## Se5SnSr2 in P21212
HSE06, corrected for spin-orbit coupling results
calculated least direct gap: 1.89 eV

## CsCl-type TlI in Pm-3m
r²SCAN results
remark: without LO-TO splitting
top optical phonon: 24 cm-1
lab value: zone-centre TO phonon 52 cm⁻¹ (CsCl type)

## YAB (yttrium aluminium borate) in R32
LDA results
lattice constant a: 9.227 Å
lattice constant c: 7.115 Å
lab value: a = 9.286, c = 7.231 Å (huntite-type trigonal, single crystal, 296 K, hexagonal setting, single-crystal X-ray diffraction)

## ZrSiS (zirconium silicon sulfide) in P4/nmm
r2SCAN+rVV10 results
lattice constant a: 3.543 Å
lattice constant c: 8.112 Å
lab value: a = 3.544, c = 8.055 Å (tetragonal layered, powder XRD)

## olivine-type beryllium aluminium oxide
r²SCAN results
energy of formation: -3.23 eV/atom
lab value: formation enthalpy -2300.8 kJ/mol (chrysoberyl, 298.15 K)

## SrSn2Se4 in Fdd2, on the r2SCAN+rVV10 structure
B3LYP results
remark: it relaxed far from the starting structure
calculated least direct gap: 2.34 eV

## B1 cerium(III) nitride
r2SCAN+D3 results
volume: 16.2 Å³/atom
lab value: volume 15.73 Å³/atom (diffraction)

## CuMnO2 in C2/m, on the r2SCAN+U structure
G0W0@HSE06 results
calculated band gap: 1.96 eV

## beta-selenium(IV) chloride
LAK results
lattice constant a: 16.445 Å
lattice constant b: 9.901 Å
lattice constant c: 14.939 Å
cell angle β: 117.02 degrees

## Li3N in P6/mmm
revPBE results
energy of formation: -0.29 eV/atom
lab value: formation enthalpy -170 kJ/mol (by oxide melt drop solution calorimetry)

## Heusler GaNi2V
MACE-MPA-0 (a learned potential that was trained on PBE), at its own relaxed structure and not DFT's results
energy of formation: -0.28 eV/atom

## α-copper(I) gallium oxide
revTPSS results
calculated band gap: 0.82 eV
lab value: band gap 2.55 eV (powder, optical absorption)